Compound & Space group & Case & Method & Remark & Result & experiment \\
\hline
InGaN$_{2}$ & P$\bar{4}$m2, no. 115 & 15 GPa & PBEsol & - & calculated minimum direct band gap 0.588 eV & In0.5Ga0.5N (alloy, wurtzite, P63mc): band gap 1.75 eV (film, 295 K, optical absorption) \\
SrTiBr$_{6}$ & R$\bar{3}$m, no. 166 & - & r²SCAN & - & formation energy from the elements -1.81 eV per atom & - \\
RuSi$_{4}$P$_{4}$ & P1, no. 1 & - & PBEsol & - & formation energy from the elements -0.41 eV per atom & - \\
Ag2ZnSiSTe3 & Cm & - & r2SCAN+SOC & - & m$_{h}$* (harmonic average over directions) 0.488 m₀ & - \\
AlGa$_{2}$NAs$_{2}$ & Imm2, no. 44 & uniaxial strain ∥ [100]: +1.5% & SevenNet-l3i5 (machine-learned potential) & - & volume per atom 18.6 Å³ per atom & - \\
LuInSe$_{2}$ & R3m, no. 160 & - & HSE06 & without LO-TO splitting & ω$_{max}$(Γ) 166 1/cm & - \\
marcasite-type ruthenium dinitride & - & uniaxial strain ∥ [001]: +3% & HSE06 & - & volume per atom 9.0 Å³ per atom & - \\
K$_{2}$PtSe$_{2}$ & Immm, no. 71 & applied [100]–[010] shear of +2.25% & PBEsol & - & elastic strain energy 0.769 meV per atom; shearing stress (τ) 0.414 GPa & - \\
NaAg$_{3}$TiSe$_{4}$ & P$\bar{4}$3m, no. 215 & - & PET-OMAD-S (machine-learned potential) & - & formation energy from the elements -0.61 eV per atom & - \\
Sr$_{2}$MgSb$_{2}$ & Cmc2$_{1}$, no. 36 & - & r²SCAN & - & min. optical phonon freq. at Γ (imag. as negative) 60.37 1/cm & - \\
Ta$_{4}$Cr$_{3}$ & I4/mmm, no. 139 & - & r²SCAN & without LO-TO splitting & ω$_{max}$(Γ) 285 1/cm & - \\
Au2AsPO8 & C2 & - & r²SCAN & - & volume per atom 14.7 Å³ per atom & - \\
In$_{3}$AlP$_{4}$ & R3m, no. 160 & applied [11$\bar{2}$0]–[0001] shear of +2.25% & GFN1-xTB (tight binding) & - & elastic strain energy 0.951 meV per atom; shearing stress (τ) 0.540 GPa & - \\
Ge$_{3}$Se$_{5}$O & P1, no. 1 & - & PBEsol & - & longitudinal sound velocity v$_{l}$ (polycrystalline) 3.074 km/s; transverse acoustic velocity v$_{T}$ in polycrystalline form 1.777 km/s; elastic-constant Debye temperature T$_{D}$ 202.6 K & - \\
barium tungstate & I4$_{1}$/amd, no. 141 & - & HSE06 & - & calculated band-gap energy 6.16 eV & - \\
Cu$_{8}$Ga & I4/mmm, no. 139 & cell parameters taken from Pd$_{8}$Ga & r²SCAN & doubtful & DOS within ~0.2 eV of E$_{F}$ 0.357 states/eV per atom & - \\